First-principles data

formula, symmetry, system, observed, theory, remark, result
cubic perovskite BaTiO3, -, -, "density 6 g/cm³ (cubic perovskite, approximate), a = 4.012 Å (cubic perovskite, above 200 C)", DFT-PBE, -, "ρ 5.959 g/cm3; avg. NN distance rNN 2.177 Å; a-axis lattice constant 4.020 Å; ⟨dNN⟩ (Ba site, 12-fold coordination) 2.843 Å"
monoclinic As2Te3, "C2/m, No. 12", -, "highest zone-centre phonon 200 cm⁻¹ (alpha, monoclinic, powder, 300 K, Raman spectroscopy)", r2SCAN+rVV10, without LO-TO splitting, top zone-centre optical mode 203 cm^-1
triclinic LiGaMo2O8, "P-1, No. 2", (010)-plane biaxial strain: -3.6%, -, DFT-PBEsol, doubtful: two programs disagree under PBEsol, calculated band gap 3.0 eV
trigonal ZrPCl, "P3m1, No. 156", (0001)-plane biaxial strain: -2.4%, -, GW (G0W0@PBE), -, calculated band gap 2.1 eV
BaSrF2I2, R-3m, -, -, DFT-PBEsol, -, formation energy -2.7 eV/atom
tetragonal Mg2SnSiN4, "I-4, No. 82", "+1.5% strain along [100], no Poisson relaxation", -, DFT (LDA), without LO-TO splitting, top zone-centre optical mode 771 cm^-1
monoclinic PtPd3Si4, "Pm, No. 6", -, -, PET-OMat-S (machine-learned potential), -, min. optical phonon freq. at Γ (imag. as negative) 61.61 cm^-1
tetragonal BaCaTi2O6, "P4/mmm, No. 123", (001)-plane biaxial strain: +1%, -, PET-MAD-S 1.6+D3(BJ) (machine-learned potential), -, strain-induced change in total energy 2.753 meV atom⁻¹; average in-plane stress (tensile positive) 3.632 GPa